DFT results

crystal & symmetry & system & observed & method & remark & result \\
\hline
rutile TiO$_{2}$ & #136 & -2.4% axial strain in the [001] direction & unstrained TiO2 (anatase, I41/amd): electron mass = 1 m_e (smallest effective mass, slightly oxygen-deficient) & GFN1-xTB (tight binding) & - & electron band mass 1.11 m0 \\
Mo1 Ta1 Ti1 W1 & #59 & +3% axial strain in the [100] direction & - & MACE-MPA-0 (machine-learned potential) & - & cell volume per atom 16.7 Å³ per atom \\
Ce1 Co4 Si4 Y1 & #12 & +2% biaxial strain in (001), no Poisson relaxation & - & rVV10 & doubtful & DOS near E$_{F}$ (about ±0.2 eV) 0.841 states/eV per atom \\
C2 Sc1 Ti1 & #166 & - & - & r²SCAN & - & DOS near E$_{F}$ (about ±0.2 eV) 0.421 states/eV per atom; average v$_{F}$ 5.995 10⁵ m/s \\
Hf1 O6 Pb2 Sn1 & #123 & - & - & HSE06@PBE & - & computed minimum direct band gap 3.587 eV \\
Cl6 In1 Li1 Tl2 & #164 & under an applied pressure of 4 GPa & - & PBE & - & length of lattice vector a 6.789 Å; c-axis lattice parameter 5.902 Å; theoretical density 5.239 g/cm3; mean NN distance 2.669 Å; shortest In–neighbor distance in the first coordination shell 2.502 Å; maximum distance from In to its first-shell neighbors 2.502 Å \\
S6 Sn1 Sr2 V1 & #164 & - & - & PET-OMat-S (machine-learned potential) & - & cell volume per atom 24.2 Å³ per atom \\
K2CdSiSe4 & I-4 & +1% uniaxial strain along [110] & - & PET-OMAD-S (machine-learned potential) & without LO-TO splitting & highest Γ-point phonon frequency 408 1/cm \\
ZrGeSb & P4/nmm & - & - & r²SCAN & - & DOS near E$_{F}$ (about ±0.2 eV) 0.318 states/eV per atom \\
Zr3SnO8 & I-42m & - & - & HSE06@PBE & - & computed E$_{g}$ 5.30 eV \\
Co1 Hg2 Mg1 O4 & #8 & constrained to the MgCd$_{2}$CoO$_{4}$ lattice & - & PBEsol & - & mean NN distance 2.012 Å; average nearest-neighbor distance at the 4-coordinate Hg site 2.249 Å \\
Cr1 Mo1 N2 & #164 & - & - & PBEsol & - & length of lattice vector a 2.766 Å; c-axis lattice parameter 5.354 Å; theoretical density 8.238 g/cm3; mean NN distance 2.053 Å \\
Al2 As1 P1 & #115 & +1% axial strain in the [110] direction & - & PBEsol & doubtful & average electronic part of the relative permittivity 8.930 \\
Ge1 Se2 & - & sheet & - & PW91 & without LO-TO splitting & highest Γ-point phonon frequency 286 1/cm \\
Ge1 Ni4 Si3 & #146 & under biaxial strain of +0.5% in the (0001) plane & - & PBE & - & DOS near E$_{F}$ (about ±0.2 eV) 0.361 states/eV per atom; E$_{strain}$ 0.390 meV per atom; mean in-plane stress (negative in compression) 1.150 GPa \\
wurtzite AlN & #186 & - & band gap = 6.0 eV (hexagonal) & HSE06@PBE & - & computed minimum direct band gap 5.547 eV \\
Al3 Ga5 N8 & #156 & -0.5% axial strain in the [1$\bar{1}$00] direction & - & PBEsol & - & average lateral strain 0.123 % \\
zinc-blende AlAs & F-43m & -1.5% uniaxial strain along [111] & unstrained AlAs (F-43m): volume = 22.67 Å³/atom (diffraction) & PBE & - & cell volume per atom 23.4 Å³ per atom \\
Mo2 Te8 Ti1 W1 & #6 & under biaxial strain of +3% in the (010) plane & - & PBE+D3(BJ) & - & length of lattice vector a 6.606 Å; unit-cell edge length b 3.396 Å; c-axis lattice parameter 13.50 Å; theoretical density 7.939 g/cm3; mean NN distance 2.739 Å; shortest Ti–neighbor distance in the first coordination shell 2.724 Å \\
Bi1 Ga1 N2 & #166 & - & - & PBEsol & - & cell volume per atom 12.9 Å³ per atom \\
Al2 Cd2 In1 O8 Sc1 & #6 & under an applied pressure of 3 GPa & - & r²SCAN & doubtful & hole effective mass (harmonic mean over directions) 4.133 m0 \\
I1 Sb1 Te1 & #14 & - & I1 Sb1 Te1 (C2/m): volume = 34.63 Å³/atom (diffraction) & PBE+D3(BJ) & - & cell volume per atom 36.2 Å³ per atom \\
As2 Co2 Sr1 & #139 & - & - & PBE & - & product of resistivity and electron mean free path, averaged over directions 14.03 10⁻¹⁶ Ω m²; in-plane ρλ product 11.84 10⁻¹⁶ Ω m²; out-of-plane (c-axis) ρλ product 22.27 10⁻¹⁶ Ω m² \\
In2 Se1 Te1 & - & sheet & - & HSE06 & - & computed minimum direct band gap 1.865 eV \\